DFT results

| Formula | Symmetry | Theory | Remark | Result | experiment |
|---|---|---|---|---|---|
| GaMnNi2 | I4/mmm, tetragonal | r2SCAN+rVV10 | - | largest atomic moment 3.60 μB; magnetisation 1.16 T; size of the spin polarisation at Fermi level 2 %; lead of parallel spins over the best other order 60 meV per magnetic atom | GaMnNi2 (Fm-3m): ordered moment 2.27 μB (for Mn, 230 K, Mn on Mn site); GaMnNi2 (Heusler, Fm-3m): saturation magnetisation 0.603 T (290 K) |
| ScNi2Si3 | I4/mmm | r²SCAN | the magnetic order is undecided | largest atomic moment 0.34 μB; magnetisation 0.05 T; size of the spin polarisation at Fermi level 4 %; lead of parallel spins over the best other order 0.0 meV per magnetic atom | - |
| Ba2MnO6H6 | P21/c, monoclinic | r2SCAN+U | - | largest atomic moment 4.22 μB; magnetisation 0.00 T; lead of parallel spins over the best other order -2 meV per magnetic atom | - |
| Sc2MoGe2 | P4/mbm | r²SCAN | - | largest atomic moment 0.92 μB; magnetisation 0.00 T; size of the spin polarisation at Fermi level 0.00 %; lead of parallel spins over the best other order -27 meV per magnetic atom | - |
| cuprous chromite (CuCrO2) | R-3m, rhombohedral | r2SCAN+U | - | largest atomic moment 2.44 μB; magnetisation 0.00 T; lead of parallel spins over the best other order -4 meV per magnetic atom | ordered moment 2.8 μB (single crystal, for Cr, 5 K, neutron diffraction) |
| FeMn3S6 | R-3, rhombohedral | r2SCAN+rVV10 | - | largest atomic moment 3.81 μB; magnetisation 0.47 T; size of the spin polarisation at Fermi level 100 %; lead of parallel spins over the best other order -152 meV per magnetic atom | - |
| AlY6Si2 | Immm, orthorhombic | r²SCAN | - | largest atomic moment 0.04 μB; magnetisation 0.01 T; size of the spin polarisation at Fermi level 4 % | - |
| BaBi3O6 | R-3 | r2SCAN+rVV10 | the magnetic order is undecided | largest atomic moment 0.26 μB; magnetisation 0.07 T; size of the spin polarisation at Fermi level 88 %; lead of parallel spins over the best other order 3 meV per magnetic atom | - |